DFT results

compound & space group & functional & remark & result & lab value \\
\hline
beryllium-doped BAs with a dopant concentration of 10^19.2 cm⁻³, annealed at 575 °C after growth at 825 °C, an anion share of 1 and a hydrogen partial pressure of 10^−3.5 bar & - & HSE06 (33% exact exchange in cubic BN) defect energies in mass action & - & log₁₀ of the valence-band hole concentration in cm⁻³ 19.20; supersaturation Δμ 0.197 eV & - \\
europium cadmium antimonide EuCd$_{2}$Sb$_{2}$ & P$\bar{3}$m1 & r²SCAN+rVV10 & the magnetic order is undecided & site magnetic moment (max.) 6.90 μ_B; saturation magnetisation μ_0M_s 0.56 T; spin polarization ratio at the Fermi energy (absolute value) 70 %; energy gain of the FM state over the most stable alternative spin configuration 2 meV per magnetic atom & saturation moment per atom = 1.4 μB (trigonal, single crystal, in a saturating field, 2 K, isothermal magnetisation) \\